At the DFT-LDA level, HfGeSi₄N₈ (R3m) ((101̄0) plane strained biaxially by -2%) shows an electron band mass of 0.39 m_e.

At the DFT (PBEsol) level, NbNiSi2 (Pmm2) shows a mean atomic volume of 13.6 Å³/atom.

According to AM05, Ti3NiSi4 (Pm) (+2.25% biaxial strain in the (001) plane, other dimensions held) has an average DOS within approximately ±0.2 eV of the Fermi level of 0.511 states/eV per atom.

According to DFT (PBEsol), WVO4 (Cmmm) (-3% uniaxial strain along [100], other dimensions held) has an average nearest-neighbor distance of 1.915 Å, a shortest V nearest-neighbour distance of 1.910 Å and a distance from V to its farthest first-shell neighbor of 1.939 Å.

At the r²SCANh level, AlInGa₂S₆ (R3) ((0001) plane strained biaxially by +2.4%) shows a computed E_gap of 1.81 eV.

At the PET-MAD-S 1.6 (machine-learned potential) level, Ti₂Al₃C₄ (P6₃/mmc) shows a ΔEf of -0.56 eV atom⁻¹.

At the r2SCAN meta-GGA level, LiBaAs (P6̄m2) ((0001) plane strained biaxially by -1.2%) (remark: doubtful; without LO-TO splitting) shows a top zone-centre optical mode of 325 cm^-1.

At the DFT (PBE) level, CdSnZn₂O₄ (C2/m) (constrained to the MgSnZn₂O₄ lattice) shows an average nearest-neighbor distance of 2.133 Å and an average Cd-site bond length (6 nearest neighbors) of 2.325 Å.

According to DFT (PBE), BiGa2N3 (P3m1) (remark: doubtful: the cell is unstable against strain in DFT) has an elastic stiffness c11 of 114.0 GPa, an elastic stiffness c12 of 187.7 GPa, an elastic stiffness c13 of 52.26 GPa, an elastic stiffness c33 of 164.1 GPa and an elastic stiffness c44 of -337.9 GPa.

At the r2SCAN meta-GGA level, In4TeSe2S (R3m) (remark: doubtful: it includes the strain energy of another functional's geometry) shows a ΔEf of -0.60 eV atom⁻¹.

At the HSE06@PBE level, Bi₂O₃ (Fd3̄m) shows a computed lowest direct bandgap of 4.066 eV. Measurements on Bi2O3 (β, tetragonal, P-421c) find a band gap of 2.58 eV.

At the r2SCAN meta-GGA level, a nanosheet of TaMo₃S₈ (constrained to the TaMo₃Se₈ lattice) shows a WF of 6.06 eV.

At the DFT (PBE) level, Cd4S3Se (Cm) (-3% biaxial strain in the (001) plane) shows a unit-cell parameter a of 15.20 Å, a b-axis lattice constant of 4.119 Å, a cell parameter along the c axis of 7.482 Å, a mass density of 4.938 g/cm3, an average nearest-neighbor distance of 2.560 Å and a shortest S nearest-neighbour distance of 2.543 Å.

At the DFT-LDA level, In₃GaSe₃S (P3m1) shows a ΔEf of -0.53 eV atom⁻¹.

At the r2SCAN meta-GGA level, SrAlGeH (P3m1) shows a mean atomic volume of 19.4 Å³/atom.

According to PBE+D3(BJ), CuO₄I (I4̄2m) (constrained to the AgO₄I lattice) (remark: doubtful) has an average nearest-neighbor distance of 1.916 Å and an average Cu-site bond length (4 nearest neighbors) of 2.022 Å.

According to DFT-LDA, KNaH₄N₂ (Pm) (under 4.5 GPa) (remark: doubtful: the cell isn't fully relaxed) has an orientationally averaged effective hole mass (harmonic average) of 1.074 m_e.

According to PBE0@PBE, CdHgZnS₃ (P3m1) ((0001) plane strained biaxially by -2%) has a computed lowest direct bandgap of 2.054 eV.

According to DFT-LDA, CuZnO2 (P-4m2) (+1% biaxial strain in the (001) plane) has a strain component in the direction normal to (001) of -1.802 %.

At the DFT (PBE) level, NiWNb2Mo4 (P4/mmm) (+0.5% biaxial strain in the (001) plane) shows a mean atomic volume of 15.9 Å³/atom.

According to PBE+D3(BJ), Ga4Te2SeS (Cm) has a mass density of 5.069 g/cm3, an average nearest-neighbor distance of 2.472 Å, a unit-cell parameter a of 16.28 Å, a b-axis lattice constant of 3.901 Å, a cell parameter along the c axis of 6.679 Å and a cell angle beta (conventional cell) of 94.85 degrees.

At the GFN1-xTB (tight binding) level, In3Ga2As5 (I-4m2) (-0.5% biaxial strain in the (100) plane) shows a strain-induced change in total energy of 0.353 meV/atom and a mean in-plane stress σ∥ (positive = tensile) of -0.436 GPa.

According to HSE06@PBE, rhombohedral LaAlO₃ (under biaxial strain of +3% in the (112̄0) plane, other dimensions fixed) has a computed E_gap of 5.26 eV. In the lab, unstrained LaAlO3 (R-3c) shows a band gap of 5.6 eV (single crystal, optical measurement).

According to r2SCAN meta-GGA, PbZnTe₂ (R3̄m) has an average DOS within approximately ±0.2 eV of the Fermi level of 0.112 states/eV per atom.